Calculated properties

LDA predicts that the (10-10) facet of Co5 Pd1 (P-3m1, trigonal) (8.8-Å-thick slab) has a net magnetic moment of 1.48 μB/atom. r2SCAN predicts that the (110) facet of Co1 Pd2 Pt2 (I4/mmm, tetragonal) (7.6-Å-thick slab) has a net magnetic moment of 0.66 μB/atom. r2SCAN gives Fe1 Ga1 Mn1 Ni5 (Amm2, orthorhombic) a net magnetic moment of 1.19 μB/atom. LDA predicts that Fe1 Ga1 Mn1 Ni1 (F-43m, cubic) has a net magnetic moment of 0.99 μB/atom. As measured, it has a saturation moment per atom of 0.8625 μB (5 K, SQUID magnetometry). PBEsol gives Al2 B1 Fe6 (P-62m, hexagonal) a net magnetic moment of 1.33 μB/atom. SCAN gives Mn1 P4 Ru1 (P2/m, monoclinic) a net magnetic moment of 0.17 μB/atom. BLYP predicts that trivanadium tetrasulfide (C2/m, monoclinic) has a net magnetic moment of 0.29 μB/atom. mTASK gives the (101) facet of Br2 Cl4 Os1 Rb2 (I4/mmm, tetragonal) (11.6-Å-thick slab) a net magnetic moment of 0.22 μB/atom. PBEsol predicts that the (110) facet of Al2 Cr1 Ir1 (Fm-3m, cubic) (6.4-Å-thick slab) has a net magnetic moment of 0.86 μB/atom. OFR2 predicts that Au3 V1 (Pm-3m, cubic) has a net magnetic moment of 0.86 μB/atom. r²SCAN+rVV10 gives the (100) facet of Fe5 Pd7 (C2/m, monoclinic) (13.2-Å-thick slab) a net magnetic moment of 1.52 μB/atom. r²SCAN+rVV10 gives Bi1 Fe1 O4 (Cmmm, orthorhombic) a net magnetic moment of 0.82 μB/atom. HISS predicts that the (101) facet of Ba1 Ge2 Mn2 (I4/mmm, tetragonal) (11.5-Å-thick slab) has a net magnetic moment of 1.60 μB/atom. HISS gives Cl6 K2 Rb1 Ti1 (R-3, rhombohedral) a net magnetic moment of 0.10 μB/atom. HSEsol gives the (311) facet of Mn3 Pt1 (Pm-3m, cubic) (4.3-Å-thick slab) (remark: doubtful: the result may owe much to the strain of another method's geometry) a net magnetic moment of 3.24 μB/atom. HSE12 gives the (010) facet of Cu2 S5 Sr2 U1 (C2/m, monoclinic) (3.9-Å-thick slab) a net magnetic moment of 0.20 μB/atom. r2SCAN gives Al1 V3 (Pm-3n, cubic) a net magnetic moment of 0.45 μB/atom. PBEsol predicts that the (101) surface of ScVAu4 (P4/mmm) (12.8 Å film) has a net magnetic moment of 0.35 μB/atom. HSE06 predicts that Fe2CoNi3 (Cmmm) has a net magnetic moment of 1.70 μB/atom. HISS predicts that the (010) surface of BaSrCrO4 (P21/m) (11.5 Å film) has a net magnetic moment of 0.29 μB/atom. LDA+U predicts that a (0001) film of Ba (about 14 Å thick, with Eu for the outermost Ba) has a net magnetic moment of 3.66 μB/atom. r²SCAN+rVV10 predicts that MnNi3 (P63/mmc) has a net magnetic moment of 1.44 μB/atom. Experimentally, MnNi3 (Cu3Au type, Pm-3m) has a saturation moment per atom of 1.1 μB (0 K, ordered). PBEsol predicts that Co1 Ir2 Ru1 (P4/mmm, tetragonal) (remark: doubtful) has a net magnetic moment of 0.31 μB/atom. r2SCAN predicts that the (0001) facet of Fe3 Pt1 (R-3m, rhombohedral) (4.3-Å-thick slab) has a net magnetic moment of 2.38 μB/atom.